First-principles data

DFT-r2SCAN gives Cd2 Cs2 O12 W3 (space group P3) a mean atomic volume of 20.9 Å³/atom.
DFT-PBEsol predicts that ZrCuP (space group Pnma) has a mean atomic volume of 14.5 Å³/atom.
DFT-r2SCAN gives Zr3Rh2 (space group P63mc) a mean atomic volume of 19.3 Å³/atom.
r2SCAN+rVV10 predicts that Ba1 La1 N1 O1 (space group Cc) has a mean atomic volume of 20.0 Å³/atom.
DFT-r2SCAN predicts that Ac2 Cs1 Na1 O4 (space group P3m1) has a mean atomic volume of 20.2 Å³/atom.
DFT-r2SCAN gives Ca2MgCd (space group Fm-3m) a mean atomic volume of 29.3 Å³/atom.
DFT-r2SCAN predicts that Re2BeAl (space group P4mm) has a mean atomic volume of 13.0 Å³/atom.
DFT-r2SCAN gives Rh2 Te1 (space group Fm-3m) a mean atomic volume of 18.1 Å³/atom.
DFT-r2SCAN predicts that O6 Pb1 Si1 Te1 (space group P312) has a mean atomic volume of 13.1 Å³/atom.
r2SCAN+D4 predicts that Al1 Br1 O1 (space group Pmmn) has a mean atomic volume of 16.5 Å³/atom.
r2SCAN+rVV10 gives Bi1 Cs1 H2 Mg2 (space group P-3m1) a mean atomic volume of 27.5 Å³/atom.
r2SCAN+U predicts that double perovskite Ba2CoMoO6 has a mean atomic volume of 13.3 Å³/atom. When it is measured, the volume is 13.22 Å³/atom (diffraction).